| compound | symmetry | system | theory | remark | net magnetization [μ_B/atom] | experiment |
|---|---|---|---|---|---|---|
| Pt1 Se6 Sn1 V1 | Cm, no. 8 | - | r2SCAN+D3(BJ) | - | 0.15 | - |
| Ca2 O4 V1 | I4/mmm, no. 139 | in the unit cell of Sr2VO4 | TM | - | 0.14 | - |
| RhNiCu | P3m1 | - | PBEsol+SOC | - | 0.37 | - |
| Al2 Co3 Ti1 | P4/mmm, no. 123 | - | DFT (r2SCAN) | - | 0.22 | - |
| Mn1 Ru1 | P4/mmm, no. 123 | - | WC | - | 0.00 | - |
| Se1 Te1 V1 | P2/m, no. 10 | - | BEEF-vdW | doubtful: it relaxed to a cell whose proportions differ from the given one's by over 8% | 0.28 | - |
| La1 Mn1 O6 Sb1 | P312, no. 149 | - | B3PW91 | - | 0.33 | - |
| Ge1 Mn5 | P-3m1, no. 164 | - | optPBE-vdW | doubtful | 0.50 | - |
| Al1 Co1 Cu1 Zn1 | Cmm2, no. 35 | - | AM05 | - | 0.08 | - |
| LaCo3Al2 | P6/mmm | - | DFT (r2SCAN) | - | 0.56 | - |
| As1 Ba1 Mn1 Ni1 Sb1 | C2221, no. 20 | - | DFT (PBEsol) | - | 0.60 | - |
| Ni1 Sb1 V1 | F-43m, no. 216 | pressurized to 2.5 GPa | r2SCAN+SOC | - | 0.67 | - |
| F2 Li1 Mn3 S4 | P-3m1, no. 164 | ε_[11-20] = -2%, uniaxial | hybrid DFT (HSE06) | - | 1.20 | - |
| Ca1 Mn1 O8 S2 | C2/m, no. 12 | - | AM05+U+SOC | - | 0.42 | - |
| Ge1 Mn2 | I4/mmm, no. 139 | - | DFT (PBEsol) | - | 1.28 | - |
| C1 Ge3 Sn1 V3 | P3m1, no. 156 | in the unit cell of SnSi3CGe3 | hybrid DFT (HSE06) | - | 0.38 | - |
| D022 VPt3 | I4/mmm | - | DFT (PBEsol) | - | 0.12 | saturation moment per atom = 0.025 μB (4.2 K, high-field magnetization to 150 kOe) |
| Ag2FeSiS4 | Fmm2 | - | Hartree-Fock | - | 0.00 | - |
| Fe2 N1 V1 Zn1 | P4/mmm, no. 123 | - | DFT (r2SCAN) | not the ground state | 1.15 | - |
| Fe1 Ir5 | Cmmm, no. 65 | ε_[100] = +2.4%, uniaxial | v2-sregTM | - | 0.00 | - |
| Co2FeAl | P4/mmm | - | r2SCAN+SOC | - | 1.25 | Co2FeAl (L2_1, Fm-3m): saturation moment per atom = 1.23 μB |
| Cr1 Cu3 | Pm-3m, no. 221 | - | hybrid DFT (HSE06) | not the ground state | 1.16 | - |
| Mn1 Na2 S4 Sn1 | I-4, no. 82 | (001) plane strained biaxially by +3%, remaining dimensions unchanged | DFT (PBEsol) | doubtful: it relaxed to a cell whose proportions differ from the given one's by over 8% | 0.00 | - |
| Ca2ZrMnO6 | Fm-3m | - | PBEsol+U | not the ground state | 0.30 | - |
| Sr2RuZnO6 | C2/m | - | WC | - | 0.20 | - |
| Cr1 Ru1 V1 Zr1 | P4mm, no. 99 | in the unit cell of TaZrCrRu | OFR2 | doubtful | 0.16 | - |
| Co1 Pd3 | P4/mmm, no. 123 | -1% equibiaxial strain in (001) | hybrid DFT (HSE06) | - | 0.82 | unstrained Co1 Pd3 (alloy, Fm-3m): saturation moment per atom = 0.85 μB (magnetic induction) |
| ZrTaMn2 | Cmmm | - | DFT (r2SCAN) | - | 0.13 | - |
| Fe1 O3 Sc1 | Amm2, no. 38 | in the unit cell of TiFeO3 | optB88-vdW | - | 0.78 | - |
| Mo1 Se6 Sn2 | C2/m, no. 12 | - | r2SCAN+rVV10+SOC | - | 0.22 | - |
| Ag2 Co1 In1 Pd1 | P3m1, no. 156 | (0001) plane strained biaxially by +2.4%, remaining dimensions unchanged | LDA (VWN) | - | 0.37 | - |
| A15 Fe | Pm-3n, no. 223 | - | AM05 | - | 2.40 | Fe (α, bcc, Im-3m): saturation moment per atom = 2.216 μB |